Au₂KP₂ (space group I4/mmm, no. 139) by r²SCAN -> ρλ figure of merit for c-axis transport 15.53 10⁻¹⁶ Ω m²
In₃Ru (space group P4₂/mnm, no. 136), +1.6% [110] uniaxial strain by HSE06 -> theoretical band gap 0.5 eV
chalcopyrite ZnSnP2 (space group I-42d), +0.8% uniaxial strain along [001] by PET-OMat-S (machine-learned potential) -> V/N 23 Å3/atom
AuBaCaSb (space group F-43m, no. 216) by r²SCAN -> heat of formation -1.0 eV atom⁻¹
tantalum dioxide (space group P4₂/mnm, no. 136), lattice fixed to that of VO₂ by PET-OMat-S (machine-learned potential) (remark: doubtful: it relaxed to a cell whose proportions differ from the given one's by over 8%) -> lowest zone-center optical phonon frequency (negative if imaginary) -152.8 cm^-1
NOTa (space group C2/m, no. 12), -3% [001] uniaxial strain by r²SCAN -> V/N 13 Å3/atom; vs experiment: unstrained NOTa (C2/m): volume 13.51 Å³/atom (diffraction)
AsGaIn₄Sb₄ (space group Imm2, no. 44) by r²SCAN -> cell parameter a 4.516 angstrom, lattice constant b 4.516 angstrom, unit-cell parameter c 31.91 angstrom, D_calc 5.567 g cm⁻³, mean nearest-neighbour distance 2.740 angstrom, shortest In nearest-neighbour distance 2.690 angstrom
LaMg₂Zn₃ (space group P6/mmm, no. 191) by r2SCAN-L -> heat of formation -0.2 eV atom⁻¹
BHf₅N₄ (space group I4/m, no. 87), at p = 1.5 GPa by r²SCAN -> theoretical band gap 0.0 eV
AlCu₄GaS₆ (space group Cm, no. 8), +2.4% (001) biaxial strain, out-of-plane dimension fixed by r²SCAN -> density of states within about 0.4 eV of the Fermi energy 0.552 states/eV per atom, energy difference ΔE with respect to the unstrained lattice 12.32 meV/atom, direction-averaged in-plane stress σ_ip (positive for tension) 4.286 GPa
Au₂CdGeS₃Se (space group Cm, no. 8) by r²SCAN -> CBM effective mass 0.37 mₑ
CsO₄Rb₂V (space group I-42m, no. 121), at p = 2.5 GPa by DD-RSH-CAM -> theoretical band gap 7.6 eV
Mo₄PdSi₅ (space group P4/mmm, no. 123) by PBEsol -> heat of formation -0.3 eV atom⁻¹
GeN₄SiSr₂ (space group I-4, no. 82) by SevenNet-l3i5 (machine-learned potential) -> S-wave velocity of the polycrystalline material 3.381 km s⁻¹, Debye temperature from elastic constants 465.3 K
AgAu₃ (space group Pmm2, no. 25) by EAM (force field) -> lowest zone-center optical phonon frequency (negative if imaginary) 51.06 cm^-1
GeRu₂SiY (space group I4mm, no. 107), +1% (001) biaxial strain by r2SCAN+SOC (remark: doubtful: the average over energy may be far from the value at the Fermi level itself, and can even change the other way) -> density of states within about 0.2 eV of the Fermi energy 0.445 states/eV per atom